First-principles data

| Compound | Space group | System | Method | Remark | Result | observed |
|---|---|---|---|---|---|---|
| Ga₂Mn₅Ge | I4̄m2, tetragonal | under biaxial strain of -1% in the (001) plane | PBEsol+DMFT | not the ground state | calculated band-gap energy 0.0 eV | - |
| VTiTa₂C₃ | Cm, monoclinic | - | r2SCAN | - | optical reflectivity at a wavelength of 589 nm 51.18 %; refractive index n (λ = 589 nm) 3.672; imaginary refractive index (589 nm) 2.873; refractive index n (λ = 193 nm) 2.091; imaginary refractive index (193 nm) 2.200 | - |
| Sc4AgGa2In | R-3m | at 8 GPa | MACE-MPA-0 (machine-learned potential) | - | atomic volume 18 Å3/atom | - |
| NaBrF₂ | R3̄m, rhombohedral | - | PBEsol | - | formation energy -1.8 eV atom⁻¹ | - |
| Sc2OS2 | P4/nmm | - | HISS | doubtful | calculated Eg (direct) 0.912 eV | - |
| CaGe2O5 | P-1 | - | PET-OMat-S (machine-learned potential) | - | atomic volume 12 Å3/atom | volume = 11.35 Å³/atom (diffraction) |
| ScGe₃S₆H₃ | R3m, rhombohedral | - | MACE-MPA-0 (machine-learned potential) | - | atomic volume 23 Å3/atom | - |
| Ga₄BPAs₄ | Imm2, orthorhombic | under biaxial strain of +2% in the (100) plane | GFN1-xTB (tight binding) | - | atomic volume 22 Å3/atom | - |
| PtNi₂Ti | P4/mmm, tetragonal | under biaxial strain of +1.5% in the (001) plane | PBEsol | - | average vF 1.941 10⁵ m/s; strain energy per atom 5.672 meV per atom; average of the two in-plane principal stresses (tension taken as positive) 4.828 GPa | - |
| Ca₂NCl | R3̄m, rhombohedral | [11̄00], [112̄0] shear strain component = +3% | LDA | doubtful | conduction-band effective mass 0.54 m_0 | - |
| BiN₂F₅ | Immm, orthorhombic | under biaxial strain of +1.5% in the (100) plane | PET-OMat-S+D3(BJ) (machine-learned potential) | - | strain energy per atom 0.388 meV per atom; average of the two in-plane principal stresses (tension taken as positive) 0.208 GPa | - |
| Si₄SO₇ | R3, rhombohedral | - | PBEsol | - | calculated band-gap energy 2.5 eV | - |